DFT results

| crystal | space group | case | experiment | theory | cell volume per atom [Å3/atom] |
|---|---|---|---|---|---|
| CuCoSnSe₄ | Imma | - | - | r2SCAN+rVV10 | 21 |
| ScNiAl₂ | Cmcm | +1.2% strain applied along the [100] axis | - | PET-OMAD-S (machine-learned potential) | 16 |
| MoRh3Al2 | P4/mmm | +1.5% uniaxial strain along [001] | - | DFT-PBEsol | 14 |
| Ti₄SnS₁₀ | C2/m | biaxially strained by +1.2% in the (001) plane | - | HSE06+D3 | 21 |
| W₃MoO₁₂ | Pmmm | biaxially strained by +0.8% in the (010) plane | - | DFT-r2SCAN | 14 |
| Ti₄CrAlN₂ | P-6m2 | - | - | MACE-MPA-0 (machine-learned potential) | 13 |
| SiSn | P63mc | - | - | DFT-r2SCAN | 27 |
| TiTa₂Mo | Immm | - | - | LAK | 18 |
| Ge₅Si₈C | R3m | - | - | DFT-r2SCAN | 20 |
| Na₂CuAsO₄ | P1 | - | - | DFT-r2SCAN | 13 |
| zinc-blende GaN | - | -0.8% strain applied along the [110] axis | unstrained GaN (P63mc): volume 11.52 Å³/atom (diffraction) | Tersoff (force field) | 11 |
| SrAg₂SnS₄ | I222 | -0.8% strain applied along the [010] axis | - | DFT-r2SCAN | 24 |
| AgCu2LaBi2 | P-3m1 | - | - | DFT-PBEsol | 22 |
| LuCuP₂ | P4/nmm | - | - | DFT-PBEsol | 15 |
| Co4NiCu | P-6 | - | - | PET-OMat-S (machine-learned potential) | 11 |
| Pd3In2Sn3 | R-3m | - | - | DFT-PBEsol | 20 |
| LaCuO₂ | P6₃/mmc | - | LaCuO2 (R-3m): volume 18.10 Å³/atom (diffraction) | SevenNet-0 (machine-learned potential) | 18 |
| Ca₃Ni₈In | R3m | at 5 GPa | - | SOGGA | 14 |
| CoNi₅Si₆ | Pmm2 | - | - | mBEEF | 11 |
| Ga4N3P | R3m | at 6 GPa | - | DFT-r2SCAN | 13 |
| Zn₄SSe₃ | Pc | - | - | DFT-PBEsol | 22 |
| PbHSeBr | P6₃mc | - | - | DFT-PBEsol | 27 |
| K₂Mg₂SbBi | P4mm | - | - | MACE-MPA-0 (machine-learned potential) | 34 |
| Pd7Ge2Si2 | P3m1 | - | - | DFT-r2SCAN | 16 |